DFT results

## Mg3Ge6Sb8 in P4332
r2SCAN+rVV10 results
volume per atom: 30 Å³/atom

## Mg2FeSbO6 in R3
r2SCAN+U results
volume per atom: 11 Å³/atom

## CuHg2AlSe4 in I-4
r2SCAN+rVV10 results
volume per atom: 25 Å³/atom

## Rh2MoO6 in P42/mnm
r2SCAN meta-GGA results
volume per atom: 11 Å³/atom
measured: volume 10.68 Å³/atom (diffraction)

## Ca2BiVO6 in Cmc21
r2SCAN meta-GGA results
volume per atom: 15 Å³/atom

## Sr4Hf3O10 in Cmce
r2SCAN meta-GGA results
volume per atom: 14 Å³/atom

## tin sesquioxide in R-3
r2SCAN+rVV10 results
volume per atom: 17 Å³/atom

## Ba2AuInO4 in P4/mmm
r2SCAN meta-GGA results
volume per atom: 18 Å³/atom

## samarium stannate in Fd-3m
r2SCAN meta-GGA results
volume per atom: 13 Å³/atom

## Bi3Mg2Sb3O14 in R-3m
r2SCAN meta-GGA results
volume per atom: 13 Å³/atom

## Cs3Er2Br9 in R-3c
r2SCAN+rVV10 results
volume per atom: 36 Å³/atom
measured: volume 35.51 Å³/atom (diffraction)

## Tl2HgSnTe4 in I-42m
r2SCAN+rVV10 results
volume per atom: 33 Å³/atom
measured: volume 31.54 Å³/atom (175 K, diffraction)